Computed values

Formula  Symmetry  System  Functional  Remark  Calculated band gap [eV]  measured
MgCdCr4Se8  F-43m  -  DFT-PBEsol  -  0.43  -
In2GaAl2P5  R3m  -  r²SCAN0  -  2.77  -
LiAgNb2N3F3  C2  -  HSE06@PBE  -  2.39  -
arsenic selenide  P21/c  -  PBE+D3  -  1.17  band gap = 1.8 eV
KMgSb  P63mc  -  PBE0@PBE  -  1.87  -
SnSiC2  P63mc  (11-20) face, 8.4 Å thick layer  DFT-r2SCAN  -  0.54  -
alpha-PbO2-type SnO2  Pbcn  (001) surface, 10.5 Å film  DFT (LDA)  -  0.64  SnO2 (Pbcn): band gap = 3.74 eV (film, optical transmission)
indium monoselenide  R3m  2D slab, 2L  optB88-vdW  -  0.83  InSe (R3m): band gap = 1.39 eV (nanostructure, 7 layers, 300 K, Photoluminescence)
orthorhombic tridymite (silica)  C2221  (110) face, 4.4 Å thick layer  HSE06@PBE  -  7.24  bulk SiO2 (amorphous): band gap = 8.9 eV (approximate)
WSSe  C2/m  sheet, 1 layer  HSE06@PBE  -  2.22  WSSe (P3m1): optical gap = 1.9 eV (film, 1 layer, 0 K, photoluminescence)
CsRbO2  Imm2  (100) surface, 10.5 Å film  DFT-r2SCAN  -  1.40  -
CdHgS2  R3m  (11-20) face, 8.3 Å thick layer  DFT-PBEsol  -  1.14  -
TiNbRu2  -  film, in (110) orientation,, thickness t ≈ 9 Å  DFT-PBE  -  0.00  -
PtPdSi2  Pmc21  (010) face, 6.1 Å thick layer  vdW-DF  -  0.00  -
AgSe  F-43m  (110) face, 12.4 Å thick layer  DFT-PBE  -  0.00  -
alpha-quartz beryllium fluoride  P3121  (0001) face, 5.3 Å thick layer  DFT-PBE  -  7.01  -
Ag2Al5  R-3m  -  DFT-PBEsol  -  0.00  -
CsKPtC2  P3m1  -  HSE06@PBE  -  2.05  -
Al2PAs  R3m  (11-20) surface, 9.9 Å film  HSEsol  -  1.50  -
Nb2AsP  Imm2  (010) face, 3.4 Å thick layer  optB88-vdW  doubtful: the gap is so narrow that the bands may be crossed or inverted  0.05  -
CdZnS2  R3m  -  GLLB-SC  -  2.68  -
cubic zinc sulphide  -  (110) face, 7.6 Å thick layer  DFT-HSE06  -  3.72  bulk ZnS (cubic, F-43m): band gap = 3.67 eV (298 K)
magnesium germanium phosphide  Pna21  -  DFT-r2SCAN  -  1.70  MgGeP2 (sphalerite, F-43m): band gap = 2.0 eV
SrMgAlTaO6  F-43m  -  GW (G0W0@PBE)  -  3.17  -
ScTaGa2As2  F222  -  r²SCAN+rVV10  -  0.00  -
zinc oxide  -  film, in (10-10) orientation,, around 8 angstroms thick, outermost oxygen swapped out for tellurium  PBEsol+D3  -  0.00  -
In2GaP3  Imm2  (010) surface, 12.1 Å film  DFT-PBEsol  -  1.13  -
BN  Fmm2  sheet, 2 layers  optB88-vdW  -  4.13  BN (hexagonal, P63/mmc): band gap = 5.9 eV (monolayer, 298 K, approximate value)
B20 RhSi  P213  -  DFT-HSE06  -  0.00  -
GeSi5  Imm2  -  HSEsol  -  1.07  -
SnGeO4  P21212  (010) face, 7.7 Å thick layer  HSE06@PBE  -  2.84  -
Ga2PAs  C2  -  DFT-PBE  -  0.81  GaP0.5As0.5 (alloy, F-43m): band gap = 2.05 eV